Computed values

When Cs2SnF6 (Fm-3m, cubic) is calculated with PET-MAD-S 1.6+D3(BJ) (machine-learned potential), the bulk elastic modulus is 19 GPa.

We ran B3LYP on AlN (P63/mmc) (at 3 GPa) and found that its calculated band gap is 3.5 eV. Experiment gives AlN (phase not stated) at ambient pressure a band gap of 6.2 eV (extrapolated to 0 K, Varshni fit).

We ran HSE06 hybrid DFT on WMoSe4 (P-6m2, hexagonal) and found that its calculated band gap is 1.3 eV. In experiments on Mo0.5W0.5Se2 (monolayer, P63/mmc), the optical gap is 1.65 eV (monolayer, 12 K, photoluminescence).

We ran DFT (PBEsol) on Sc4In2SbAs (P4/mmm, tetragonal) and found that its E_form is -0.6 eV/atom.

We ran PBE+D3(BJ) on 2H-ZnS and found that its minimum optical phonon frequency ω_min at the Γ point (imaginary modes negative) is 62.93 cm⁻¹.

We ran DFT (PBEsol) on Ag2TaNbO6 (C2) (on the lattice of Na2TaNbO6) and found that its calculated band gap is 1.9 eV.

We ran DFT (PBEsol) on a two-dimensional crystal of TlGaS2 (constrained to the TlGaSe2 lattice) and found that its mean nearest-neighbour distance is 2.509 Å, its separation of the outermost nuclei along the surface normal is 4.807 Å and its ⟨d_NN⟩ (S site, 3-fold coordination) is 2.509 Å.

When InB2N3 (Cmc21, orthorhombic) is calculated with PBE0@PBE, the calculated lowest direct band-gap energy E_dir is 2.783 eV.

We ran GW (G0W0 from PBE) on zinc-blende CdTe (F-43m) (+1% uniaxial strain along [111], other dimensions held) and found that its calculated lowest direct band-gap energy E_dir is 1.405 eV. When unstrained CdTe (cubic, F-43m) is measured, the band gap is 1.44 eV (direct).

We ran DFT (PBE) on GeSi3 (P2/m, monoclinic) (uniaxially strained by +0.5% along [100]) and found that its distance from Si to its farthest first-shell neighbor is 2.447 Å and its ⟨ε_⊥⟩ is -0.067 %.

When Fe2Co2PtNi7 (Pmm2) (+1.5% biaxial strain in the (001) plane) is calculated with DFT (PBE), the density of states within about 0.4 eV of the Fermi energy is 1.055 states/eV per atom, the spin polarisation near the Fermi level is -57.51 %, the maximum site-projected spin moment is 2.828 μB, the E(ε) − E(0) is 3.336 meV/atom and the half-trace of the in-plane stress tensor (compression negative) is 3.116 GPa.

We ran PBE0 on CuPt-ordered Ga2PAs (R3m, rhombohedral) and found that its calculated band gap is 2.6 eV. Experimentally, Ga2PAs (alloy, F-43m) has a band gap of 2.0 eV (300 K).

We ran HSE06@PBE on HfO2 (P3221, trigonal) and found that its calculated lowest direct band-gap energy E_dir is 6.128 eV. As measured, HfO2 (monoclinic, P21/c) has a smallest direct gap of 5.61 eV (powder, 300 K, diffuse reflectance).

We ran MACE-MPA-0 (machine-learned potential) on NiRu2 (I4/mmm, tetragonal) and found that its arithmetic mean of the Voigt and Reuss shear moduli is 130.9 GPa, its Hill-averaged Young's modulus is 334.5 GPa, its single-crystal elastic constant C11 is 448.1 GPa, its single-crystal elastic constant C12 is 125.1 GPa, its single-crystal elastic constant C13 is 188.5 GPa and its single-crystal elastic constant C33 is 360.0 GPa.

We ran HSE06@PBE on Al2SbAs (R3m) (-2.4% biaxial strain in the (0001) plane) and found that its calculated lowest direct band-gap energy E_dir is 1.076 eV.

When CoPd (P-6m2) (+1.2% uniaxial strain along [11-20]) is calculated with DFT (PBEsol), the V/N is 13 Å3/atom.